According to DFT-LDA, rhombohedral lanthanum(III) selenide (La$_2$Se$_3$) (R$\bar{3}$m, No. 166) has a mean atomic volume of 31 Å3/atom.

At the DFT (PBEsol) level, tetragonal aluminum tantalate (AlTaO$_4$) (P$\bar{4}$m2, No. 115) (remark: doubtful: it includes the strain energy of another functional's geometry) shows a formation enthalpy of -2.8 eV per atom.

According to DFT (PBEsol), paraelectric cesium dihydrogen phosphate (under +1.12% shear between [001] and [010]) (remark: doubtful) has a harmonic average of the effective mass of holes over crystal directions of 5.418 m₀.

According to r2SCAN meta-GGA, BaAl2TiO6 (P4/mmm) has an effective mass of electrons of 1.05 m₀.

At the DFT (PBE) level, YMn12B6 (R-3m) shows a mean atomic volume of 10 Å3/atom.

At the PET-OMat-S (machine-learned potential) level, hexagonal Sr$_3$CrN$_3$ (P6$_3$/m, No. 176) (uniaxial strain ε = +1% along [1$\bar{1}$00]) shows a strain-induced change in total energy of 0.251 meV atom⁻¹ and a σ$_{uniaxial}$ (tensile > 0) of 0.374 GPa.

According to PET-OMAD-S (machine-learned potential), tetragonal CoNi$_2$Si$_6$ (I4/mmm, No. 139) has a mean atomic volume of 13 Å3/atom.

According to DFT (PBE), CaF2-type PtGa$_2$ (remark: without LO-TO splitting) has an ω$_{max}$(Γ) of 164 1/cm.

According to PET-OMat-S (machine-learned potential), tetragonal CSi$_9$ (I$\bar{4}$, No. 82) has a lowest zone-centre optic mode frequency (negative when imaginary) of 181.0 1/cm.

According to DFT (PBE), AlNbC2 (P63mc) (on the lattice of GaNbC2) has a calculated electronic band gap of 0.5 eV.

When Cu2ZnGeSe4 (I-42m) is measured, the Debye temperature is 260 K (polycrystal, from elastic constants, from ultrasonic pulse-echo speeds of sound). At the PBE+D3 level, stannite copper zinc germanium selenide (I$\bar{4}$2m, No. 121) shows a second-order elastic constant C$_{44}$ of 35.22 GPa, a polycrystalline Poisson's ratio ν (Hill average) of 0.349, a polycrystalline longitudinal elastic wave velocity v$_l$ of 4.268 km/s, a transverse elastic wave velocity in the polycrystal of 2.053 km/s and a Debye temperature from elastic constants of 244.8 K.

At the DFT-LDA level, cubic cesium calcium hydride (CsCaH$_3$) (Pm$\bar{3}$m, No. 221) (biaxial ε$_∥$ = +2%, (111) plane) shows a harmonic average of the effective mass of holes over crystal directions of 0.710 m₀, a strain-induced change in total energy of 2.737 meV atom⁻¹ and a ⟨σ$_∥$⟩ (tension positive) of 1.195 GPa.

When unstrained Cr2Te3 (P-31c) is measured, the ordered moment is 2.1 μB (for Cr, neutron diffraction). At the DFT (PBEsol) level, trigonal chromium(III) telluride (Cr$_2$Te$_3$) (P$\bar{3}$1c, No. 163) (biaxial ε$_∥$ = +2%, (0001) plane) shows a spin polarization P close to the Fermi level of 59.25 %, a largest single-site spin moment (m$_{max}$) of 3.078 Bohr magnetons, a strain-induced change in total energy of 5.248 meV atom⁻¹ and a ⟨σ$_∥$⟩ (tension positive) of 1.751 GPa.

According to DFT (PBEsol), a sheet of SiP (on the lattice of GeP) has an ionization energy of 5.7 eV.

According to DFT (PBEsol), rhombohedral GeSi$_4$C$_5$ (R3m, No. 160) has a mean atomic volume of 11 Å3/atom.

At the PET-OMat-S (machine-learned potential) level, orthorhombic SnWO$_5$ (Pmn2$_1$, No. 31) (uniaxial strain ε = -3% along [100]) shows a mean atomic volume of 14 Å3/atom.

At the SevenNet-0 (machine-learned potential) level, cubic CaMgFeH$_6$ (F$\bar{4}$3m, No. 216) (+1.5% equibiaxial strain in (110), other strain components zero) shows a lowest zone-centre optic mode frequency (negative when imaginary) of -320.9 1/cm.

At the r2SCAN meta-GGA level, tetragonal SrMn$_2$BiO$_6$ (I4mm, No. 107) (-3.6% strain along [100], no Poisson relaxation) shows a N(E) within ~0.2 eV of E$_F$ of 0.108 states/eV per atom, a spin polarization P close to the Fermi level of 100 %, a largest single-site spin moment (m$_{max}$) of 2.942 Bohr magnetons and a σ$_{uniaxial}$ (tensile > 0) of -12.00 GPa.

At the DFT (PBE) level, monoclinic GaAlN$_2$ (Cm, No. 8) (biaxial ε$_∥$ = -1%, (010) plane) shows a longest Ga–X distance (X = first-shell neighbor) of 1.964 Å and a strain perpendicular to the (010) plane of 0.624 %.

At the DFT (PBEsol) level, rhombohedral Mg$_2$SnGeO$_6$ (R3, No. 146) shows a harmonic average of the effective mass of holes over crystal directions of 1.855 m₀.

At the DFT (PBEsol) level, monoclinic Ag$_3$AuIn$_4$N$_4$I$_4$ (C2, No. 5) (uniaxial strain ε = +1.2% along [010]) shows a strain-induced change in total energy of 0.516 meV atom⁻¹ and a σ$_{uniaxial}$ (tensile > 0) of 0.552 GPa.

As measured, unstrained CsCl (CsCl type, Pm-3m) has a band gap of 8.3 eV (mostly low-temperature values). According to GW (G0W0@PBE), α-cesium chloride (biaxial ε$_∥$ = +1%, (001) plane) has a calculated minimum direct band gap of 7.379 eV.

At the DFT (PBE) level, a free-standing 2D crystal of germanium monosulfide (GeS) (uniaxial Δa/a$_0$ = -1.5%, with a the shortest lattice vector) shows a unit cell dimension a of 3.583 Å, an avg. NN distance r$_{NN}$ of 2.431 Å, a thickness t measured between outermost atomic centres of 2.584 Å, a shortest bond length from S to its first coordination sphere of 2.431 Å, a longest S–X distance (X = first-shell neighbor) of 2.445 Å and a lateral strain ε$_{lat}$ (in-plane) of 2.082 %.

At the PBE+D3(BJ) level, rhombohedral BiSbSeTe$_2$ (R3m, No. 160) (biaxial ε$_∥$ = +3.6%, (0001) plane) shows a strain perpendicular to the (0001) plane of -4.014 %.

At the DFT (PBE) level, hexagonal Be$_2$InN$_2$Cl (P$\bar{6}$m2, No. 187) shows a mean atomic volume of 11 Å3/atom.

At the SevenNet-l3i5 (machine-learned potential) level, NiCu2Al3 (Fmm2) (remark: doubtful: it relaxed to a cell whose proportions differ from the given one's by over 8%) shows a formation enthalpy of -0.2 eV per atom.

As measured, NiF2 (P42/mnm) has a band gap of 9.0 eV. At the HSEsol level, rutile nickel(II) fluoride (P4$_2$/mnm, No. 136) shows a calculated electronic band gap of 5.7 eV.

According to rev-vdW-DF2, TiTaSe4 (P-3m1) has a formation enthalpy of -1.0 eV per atom.

At the DFT-LDA level, trigonal Re$_2$Cr (P$\bar{3}$m1, No. 164) (+2.4% equibiaxial strain in (10$\bar{1}$0), other strain components zero) shows a N(E) within ~0.2 eV of E$_F$ of 1.121 states/eV per atom, a strain-induced change in total energy of 37.32 meV atom⁻¹ and a ⟨σ$_∥$⟩ (tension positive) of 17.49 GPa.

According to DFT (PBEsol), a free-standing 2D crystal of In$_2$SeS (biaxial strain ε$_∥$ = +1.2%) has a calculated electronic band gap of 1.6 eV.

At the PET-MAD-S 1.6 (machine-learned potential) level, orthorhombic NbW$_3$ (Ama2, No. 40) (remark: without LO-TO splitting) shows an ω$_{max}$(Γ) of 278 1/cm.

According to DFT (PBE), monoclinic ZnCuSn$_2$O$_6$ (Cm, No. 8) has a largest single-site spin moment (m$_{max}$) of 0.596 Bohr magnetons.